Simulation summary

At the r2SCAN meta-GGA level, LaMg4Ir (P-62m) shows a bulk modulus of 53 GPa. According to r2SCAN meta-GGA, HfRh2Au (P4/mmm) has a bulk modulus of 219 GPa. At the r2SCAN meta-GGA level, LiPbF3 (R3c, #161) shows a bulk modulus of 42 GPa. At the r²SCAN+U level, TlMnZrF7 (Cmcm, #63) shows a bulk modulus of 70 GPa. At the r²SCAN+rVV10 level, Sc4GeS2 (Cmcm, #63) shows a bulk modulus of 97 GPa. At the r²SCAN+U level, NbV3O8 (Cm, #8) shows a bulk modulus of 166 GPa. According to r2SCAN meta-GGA, Cs2CeO3 (Cmc2_1, #36) has a bulk modulus of 37 GPa. According to r2SCAN meta-GGA, Co16Si15P (Fm-3m) has a bulk modulus of 228 GPa. At the r2SCAN meta-GGA level, molybdenum monoarsenide (P-6m2, #187) shows a bulk modulus of 196 GPa. At the r2SCAN meta-GGA level, Ca16PtSi7O32 (P1) shows a bulk modulus of 94 GPa. At the r2SCAN meta-GGA level, TlBa2SbO6 (Fm-3m, #225) shows a bulk modulus of 134 GPa. In experiments on LiFeO2 (disordered rock salt, Fm-3m), the bulk modulus is 152.8 GPa (300 K, synchrotron powder XRD). According to r²SCAN+U, γ-LiFeO2 (I41/amd) has a bulk modulus of 140 GPa. According to r2SCAN meta-GGA, AcPd2Al5 (Immm, #71) has a bulk modulus of 97 GPa. According to r2SCAN meta-GGA, SrTiTeO6 (P-31c, #163) has a bulk modulus of 103 GPa. According to r2SCAN meta-GGA, BaGeN2 (Cmce, #64) has a bulk modulus of 96 GPa. According to r2SCAN meta-GGA, ZnHf4N3 (P63/mmc) has a bulk modulus of 198 GPa.